PBEsol run on t-ZrO₂, +2.4% uniaxial strain along [110] finished: lowest zone-centre optic mode frequency (negative when imaginary) = 87.18 cm-1, ⟨ε∞⟩ = 5.612, n∞ (orientational average) = 2.369 [experiment: ZrO2 (tetragonal, P42/nmc): refractive index 2.05 (film, visible region, approximate); unstrained ZrO2 (tetragonal, P42/nmc): electronic permittivity 4.9 (average over directions)]
SCAN run on beta-Si3N4 (P63/m), started as P63/m finished: calculated direct gap Eg,dir = 5.093 eV [experiment: Si3N4 (c (cubic), Fd-3m): band gap 4.8 eV]
LDA run on HgSiS₃, two-dimensional crystal finished: formation energy = -0.23 eV/atom
RPBE run on Sr₂TiMoTe₆ (P-3m1, trigonal) finished: average DOS within approximately ±0.2 eV of the Fermi level = 0.713 states/eV per atom
LDA run on TaN (P6₃/mmc, hexagonal) finished: average DOS within approximately ±0.2 eV of the Fermi level = 0.259 states/eV per atom, average Fermi velocity = 4.774 10⁵ m/s
PBE run on GeO, two-dimensional crystal finished: CBM depth below vacuum = 3.37 eV
GW (G0W0@PBE) run on γ-CuI (F-43m) finished: calculated E_gap = 1.81 eV [experiment: band gap 2.95 eV]
PBE run on HfFe₂ (Fd-3m, cubic) (remark: doubtful: it includes the strain energy of another functional's geometry) finished: formation energy = -0.33 eV/atom
PET-MAD-S 1.6 (machine-learned potential) run on Zn6S2Se3Te (P3m1) finished: lowest zone-centre optic mode frequency (negative when imaginary) = 32.74 cm-1
optB86b-vdW run on NbOI2 (C2), -3% uniaxial strain along [001] finished: calculated E_gap = 0.83 eV [experiment: NbOI2 (C2): optical gap 1.74 eV (nanostructure, 100 nm, optical absorption)]
PBE run on CrWN2 (P-62m) finished: average DOS within approximately ±0.4 eV of the Fermi level = 0.463 states/eV per atom, spin polarization around the Fermi energy = 44.30 %, highest spin moment of any atom = 1.835 μ_B
PBEsol run on β-InGaO₃, +3% biaxial strain in the (010) plane finished: atomic volume = 12.9 Å³ per atom [experiment: unstrained InGaO3 (P63/mmc): volume 11.42 Å³/atom (diffraction)]